DFT results

Q: What does GGA-PBE give for the (110) cubic TiCo₂Be surface (#225) (3.9 Å thick layer)?
A: The surface energy σ is 2.29 J/m2.

Q: What does MACE-MPA-0 (machine-learned potential) give for Ge5Si3C2 (R3m) (remark: without LO-TO splitting)?
A: The highest phonon wavenumber at q = 0 (without LO–TO splitting) is 554 1/cm.

Q: What does GGA-PBEsol give for the (112̄0) rhombohedral PbSnTe₂ surface (#166) (6.8 Å thick layer)?
A: The work function is 4.39 eV.

Q: What does rSCAN give for Cl substituting for N (next to 4 Ta and 2 W) in TaWN2 (Pmm2) (1 in 16)?
A: The density of states N(E) averaged over approximately EF ± 0.4 eV is 0.382 states/eV per atom.

Q: What does GGA-PBEsol give for hexagonal Mn₃Ge (#194)?
A: The density of states N(E) averaged over approximately EF ± 0.2 eV is 1.279 states/eV per atom, the spin polarization near EF is 51.16 % and the highest spin moment of any atom is 1.464 μB.
As measured, it has an ordered moment of 2 μB (hexagonal, for Mn, neutron diffraction).

Task: estimate the MACE-MPA-0 (machine-learned potential) result for rhombohedral Au₂InSnSb₂ (#160) (remark: doubtful: it relaxed to a cell whose proportions differ from the given one's by over 8%).
Answer: E_form -0.08 eV/atom

Task: estimate the GGA-PBEsol result for IrPtSi2 (Pmc21).
Answer: lattice constant a 3.544 angstrom, b-axis lattice constant 6.020 angstrom, lattice constant c 5.437 angstrom, ρ 12.70 g/cc, average nearest-neighbor distance 2.408 angstrom and smallest interatomic separation 2.398 angstrom

Q: What does r²SCAN give for Al substituting for Si in cubic SrSi₂ (strontium disilicide) (#212) (on 1 of 16 sublattice sites)?
A: The lattice constant a is 6.564 angstrom, the average distance from the dopant site to its 3 nearest neighbors is 2.457 angstrom and the volume change per atom is 0.912 %.

Q: What does GGA-PBEsol give for tetragonal MgZnO₂ (#123)?
A: The maximum zone-centre vibrational frequency of the computational cell is 494.0 1/cm and the enthalpy of mixing ΔH_mix from the Fm3̄m end members ZnO and MgO is -8.632 meV atom⁻¹.

Task: estimate the rev-vdW-DF2 result for 3R-tantalum disulfide (#160).
Answer: density of states N(E) averaged over approximately EF ± 0.2 eV 0.779 states/eV per atom and average Fermi velocity 2.610 10⁵ m/s

Task: estimate the r²SCAN result for antifluorite Li2S (Fm-3m).
Answer: V/N 15.3 A^3/atom
As measured, it has a volume of 15.62 Å³/atom (diffraction).

Task: estimate the GGA-PBEsol result for neutral antisite Ni on the S sublattice in tetragonal Ni₃S₄ (trinickel tetrasulfide) (#141) (28-atom simulation cell).
Answer: density of states N(E) averaged over approximately EF ± 0.4 eV 0.576 states/eV per atom

Q: What does GGA-PBEsol give for neutral antisite Zr on the Hf sublattice in monoclinic HfZrO₄ (HZO) (#4) (24-atom simulation cell)?
A: The mean radial displacement of the defect's first coordination shell (positive outward) is 0.015 angstrom and the maximum displacement of a host atom from its unrelaxed position is 0.019 angstrom.

Q: What does RPBE give for the (112̄0) trigonal InGaSb₂ surface (#156) (8.9 Å thick layer)?
A: The computed VBM–CBM gap is 0.98 eV.
Experimentally, bulk Ga0.5In0.5Sb (alloy, F-43m) has a band gap of 0.34 eV.

Task: estimate the HSE06@PBE result for the (100) tetragonal SnSiO₄ surface (#113) (4.5 Å thick layer).
Answer: computed VBM–CBM gap 4.31 eV

Task: estimate the r²SCAN+D3(BJ) result for monoclinic Pt₂SSe₃ (#6).
Answer: lattice constant a 5.223 angstrom, b-axis lattice constant 3.682 angstrom, lattice constant c 6.378 angstrom and cell angle beta (conventional cell) 90.12 deg

Task: estimate the rev-vdW-DF2 result for the (100) tetragonal LiAuO surface (#139) (9.2 Å thick layer) (remark: doubtful: it includes the strain energy of another functional's geometry).
Answer: surface energy σ 1.80 J/m2

Task: estimate the rSCAN result for the (112̄0) facet of rhombohedral NaBiS₂ (sodium bismuth sulfide) (#166) (12.2 Å thick layer).
Answer: valence band maximum below the vacuum level 5.03 eV

Q: What does GGA-PBE give for the (010) monoclinic In₂GaSb₂As surface (#8) (4.5 Å thick layer)?
A: The surface energy σ is 0.32 J/m2.

Q: What does r²SCAN give for half-Heusler ScPdSb?
A: The conduction-band effective mass is 0.81 mₑ.

Q: What does GGA-PBEsol give for the (010) facet of orthorhombic Cd₂SnO₄ (cadmium stannate) (#55) (10.0 Å thick layer)?
A: The valence band maximum below the vacuum level is 5.98 eV.

Task: estimate the SevenNet-0 (machine-learned potential) result for the (110) cubic TiWMoNi surface (#216) (4.4 Å thick layer).
Answer: surface energy σ 2.15 J/m2

Q: What does PET-OMAD-S+D3(BJ) (machine-learned potential) give for monoclinic ScSbSeTe₂ (#8)?
A: The V/N is 24.9 A^3/atom.

Task: estimate the r²SCAN result for D022 niobium trialuminide.
Answer: density of states N(E) averaged over approximately EF ± 0.4 eV 0.128 states/eV per atom